We ran DFT (LDA) on rock-salt yttrium antimonide and found that its bulk modulus is 73 GPa. Experiment gives YSb (Fm-3m) a bulk modulus of 58 GPa (synchrotron powder X-ray diffraction under pressure).
We ran DFT-r2SCAN on IrNiPd₄ [Amm2] (ε_biax = -0.75% in the (001) plane) and found that its theoretical band gap is 0.00 eV.
We ran PBE0 on BeCdSnO₄ [P4̄2c] and found that its theoretical band gap is 3.39 eV.
We ran SOGGA on YLa2O4Cl [P4/mmm] and found that its volume is 17.5 Å³ per atom.
We ran DFT-r2SCAN on SrGaSiH [P3m1] (ε_biax = -1.2% in the (101̄0) plane) and found that its theoretical band gap is 0.61 eV.
When C₄H₂N₄S₄ [C2/c] is calculated with r2SCAN+D3(BJ)-ATM, the theoretical band gap is 3.49 eV.
When C₃H₅AuClN [P2₁/m] is calculated with DD-RSH-CAM, the theoretical band gap is 6.67 eV.
When PtZrVTe6 [Cm] is calculated with DFT-HSE06, the density of states within about 0.2 eV of the Fermi level is 0.215 states/eV per atom, the spin polarisation near the Fermi level is 4.08 % and the largest spin moment on one atom is 1.899 μB.
When Lu₄SiSe₃ [I4/mmm] is calculated with PET-OMat-S (machine-learned potential) (remark: without LO-TO splitting), the highest zone-center phonon is 335 cm⁻¹.
When Fe2Co3Ge [P-3m1] is calculated with WC, the magnetic moment is 1.64 μB per atom.
When Zn₂Sb₂O₇ [C2/m] (uniaxially strained by +2.4% along [001], zero transverse strain) is calculated with DFT-PBEsol, the electron effective mass is 0.26 electron masses.
We ran DFT-PBEsol on AgAuAl [Cmmm] and found that its density of states within about 0.4 eV of the Fermi level is 0.243 states/eV per atom and its energy relative to the Fmm2 order is 16.77 meV/atom.
When body-centered cubic niobium metal (shear strain of +3.6% between the [110] and [001] directions) is calculated with DFT-PBEsol, the density of states within about 0.2 eV of the Fermi level is 1.522 states/eV per atom and the mean Fermi velocity is 5.591 10⁵ m/s.
When C6H11Cl3O2 [P21/c] (at 2 GPa) is calculated with DFT (LDA), the volume is 8.4 Å³ per atom. Measurements on C6H11Cl3O2 (P21/c) at ambient pressure find a volume of 10.42 Å³/atom (223 K, diffraction).
When bromine pentafluoride [Cmc2₁] is calculated with rev-vdW-DF2 (remark: doubtful: two programs disagree under rev-vdW-DF2), the volume is 15.6 Å³ per atom.
We ran PBEsol+SOC on Li₂MnSiSe₄ [I4̄2m] (remark: doubtful) and found that its hole mass (harmonic mean over directions) is 0.572 m_e.
When CdBe₇S₅Se₃ [P3m1] is calculated with DFT-PBEsol, the volume is 16.4 Å³ per atom.
When AgNaIn2Se4 [I-42m] is calculated with PET-OMat-S (machine-learned potential), the shear modulus (Hill average) is 11.41 GPa, the Young's modulus (Hill average) is 30.95 GPa, the elastic constant C11 is 43.48 GPa, the elastic constant C12 is 32.66 GPa, the elastic constant C13 is 29.59 GPa and the elastic constant C33 is 51.59 GPa.
When RbAlSbH [P6₃mc] is calculated with HSEsol, the electron effective mass is 0.36 electron masses.
We ran OFR2 on ZrAg3S4 [P-43m] and found that its density of states within about 0.2 eV of the Fermi level is 0.896 states/eV per atom.
We ran DFT-r2SCAN on RbCuScF₆ [P312] (lattice parameters set to RbCuAlF₆ values) (remark: doubtful: the average over energy may be far from the value at the Fermi level itself, and can even change the other way) and found that its density of states within about 0.2 eV of the Fermi level is 0.615 states/eV per atom.
When TaMo₂Se₂Te₄ [P3m1] is calculated with DFT-HSE06, the density of states within about 0.2 eV of the Fermi level is 0.366 states/eV per atom.
When Zr₆CrSb₂ [P6̄2m] (ε_[11̄00] = -1.5%, uniaxial) is calculated with PET-OMat-S (machine-learned potential), the volume is 21.5 Å³ per atom.
When Y₃Zn₂In₃ [P6̄2m] is calculated with DFT-HSE06 (remark: doubtful: it relaxed to a cell whose proportions differ from the given one's by over 8%; without LO-TO splitting), the highest zone-center phonon is 175 cm⁻¹.